DFT results

Compound, Space group, System, experimental value, Functional, Result
YErV2O8, I-4, -1.5% biaxial strain in the (001) plane, -, MACE-MPA-0+D3(BJ) (machine-learned potential), "energy relative to the unstrained cell 4.669 meV/atom; mean in-plane stress, positive in tension -4.211 GPa"
SnSi2, Fm-3m, -, -, PBEsol, density of states within about 0.2 eV of the Fermi level 0.601 states/eV per atom; mean Fermi velocity 10.87 10⁵ m/s; energy relative to the P3m1 structure 542.8 meV/atom
ZrMoN2, P-3m1, -2% [0001] uniaxial strain, -, PBEsol, lattice constant a 2.955 Å; lattice constant c 5.694 Å; density 8.297 g/cm³; mean distance to the nearest neighbour 2.199 Å; shortest distance from Zr to its first shell of neighbours 2.271 Å; longest distance from Zr to its first shell of neighbours 2.271 Å
ordered Sb2Se0.75Te0.25, P3m1, under biaxial strain of -2.4% in the (0001) plane, -, r²SCAN, theoretical band gap 0.0 eV
ordered Ga0.625Al0.375Se, P3m1, under biaxial strain of +2% in the (0001) plane, -, PBE+D3, hole mass (harmonic mean over directions) 0.234 m_e
TiMo3, R-3m, -, -, MACE-MPA-0 (machine-learned potential), energy of formation -0.1 eV per atom
PdS2, Pbca, lattice fixed to that of PdSe2, unstrained PdS2 (Pbca): band gap = 0.7 eV, HSE06, theoretical band gap 0.0 eV
AuLi2Cl3, Cmcm, -, -, revPBE+D3, hole mass (harmonic mean over directions) 1.557 m_e